tetragonal Ag3ScMgCa (I4/mmm) by DFT-HSE06 -> volume per atom 21.7 Å³ per atom
rhombohedral GaIn3S3Se3 (R3) by HSE12s -> volume per atom 22.5 Å³ per atom
tetragonal BiAgF4 (I41/amd), (001) biaxial strain, ε = +0.8% by DFT-PBEsol -> volume per atom 15.1 Å³ per atom
hexagonal SnAgTi (P63/mmc) by MACE-MPA-0 (machine-learned potential) -> volume per atom 19.2 Å³ per atom
monoclinic NiPdAg3 (P2/m), at a pressure of 8 GPa by EAM (force field) -> volume per atom 14.7 Å³ per atom
monoclinic ZnMg3O4 (C2/m), (010) biaxial strain, ε = -1.6% by DFT-PBEsol -> volume per atom 9.2 Å³ per atom
tetragonal CsRbSe (P4/nmm) by AM05 -> volume per atom 43.3 Å³ per atom
orthorhombic Al2GaBP4 (Pmm2) by MS0 -> volume per atom 18.1 Å³ per atom
half-Heusler FeTaSb by PET-OMat-S (machine-learned potential) -> volume per atom 17.6 Å³ per atom
cubic ReO3 (Pm-3m) by DFT-HSE06 -> volume per atom 13.0 Å³ per atom [experimental value: volume = 13.02 Å³/atom (diffraction)]
zincblende HgTe, at a pressure of 4 GPa by AM05 -> volume per atom 32.7 Å³ per atom [experimental value: HgTe (F-43m) at ambient pressure: volume = 33.50 Å³/atom (diffraction)]
scheelite-type YVO4 (I41/a), +1% uniaxial strain along [001] by DFT (LDA) -> volume per atom 11.3 Å³ per atom [experimental value: unstrained YVO4 (I41/amd): volume = 13.28 Å³/atom (diffraction)]
tetragonal Ga4Re3MnSi4 (I4mm), uniaxial strain ε = +1.5% along [110] by DFT-r2SCAN -> volume per atom 13.4 Å³ per atom
tetragonal Ge (P43212) by PET-OMat-S (machine-learned potential) -> volume per atom 21.6 Å³ per atom [experimental value: volume = 20.45 Å³/atom (diffraction)]
tetragonal CdMg4O5 (I4/m) by DFT-PBEsol -> volume per atom 10.2 Å³ per atom
MAX-phase SnHf2N by DFT-r2SCAN -> volume per atom 16.6 Å³ per atom